First-principles data

Task: estimate the vdW-DF-cx result for ScBr2F (space group Immm).
Answer: volume 24.8 Å³ per atom

Task: estimate the r2SCAN result for Ca3GeN3 (space group R-3).
Answer: volume 16.1 Å³ per atom

Q: What does r2SCAN give for Na12Si3N8 (space group C2)?
A: The volume is 13.9 Å³ per atom.

Task: estimate the r²SCAN+rVV10 result for PtSi2As2 (space group P21/c).
Answer: volume 18.2 Å³ per atom

Task: estimate the r²SCAN+rVV10 result for Rb2SnTe4 (space group Pnma).
Answer: volume 39.1 Å³ per atom

Task: estimate the r²SCAN+rVV10 result for Mg3GaAlTe4 (space group I-4m2).
Answer: volume 31.8 Å³ per atom

Q: What does r2SCAN give for Ni3Ga2Ge (space group P-6m2)?
A: The volume is 13.8 Å³ per atom.

Task: estimate the r2SCAN result for Ca5La3Cu8O16 (space group P4/mmm).
Answer: volume 12.4 Å³ per atom

Task: estimate the r²SCAN+rVV10 result for CaPtTe2Cl2 (space group P-3m1).
Answer: volume 28.0 Å³ per atom

Task: estimate the r²SCAN+U result for V2O5 (space group P4/n).
Answer: volume 12.6 Å³ per atom
In experiments on V2O5 (Pmmn), the volume is 12.80 Å³/atom (292 K, diffraction).

Q: What does r2SCAN give for AlTiNbO6 (space group P42nm)?
A: The volume is 10.3 Å³ per atom.

Task: estimate the HSE06 result for KCaVO4 (space group P-1).
Answer: volume 16.9 Å³ per atom

Task: estimate the r2SCAN result for MnAu (space group P4/mmm).
Answer: volume 16.5 Å³ per atom

Task: estimate the r2SCAN result for KTiAs (space group P4/nmm).
Answer: volume 32.9 Å³ per atom

Task: estimate the r²SCAN+rVV10 result for SrCaBr2F2 (space group P4mm).
Answer: volume 20.4 Å³ per atom

Q: What does r²SCAN+D4 give for Bi2Ge4Se7 (space group R-3m)?
A: The volume is 26.4 Å³ per atom.